Computed values

M'-YTaO4 in P2/c by HSE -> calculated least direct gap 6.10 eV [lab value: YTaO4 (C2/c): band gap = 5.0 eV (transmittance)]
Mg2(PO4)(OH) in Pnma by r²SCAN -> calculated least direct gap 5.85 eV
SbB3O6 in C2 by HSE -> calculated least direct gap 5.85 eV
BiInO3 in Pnma by HSE -> calculated least direct gap 3.82 eV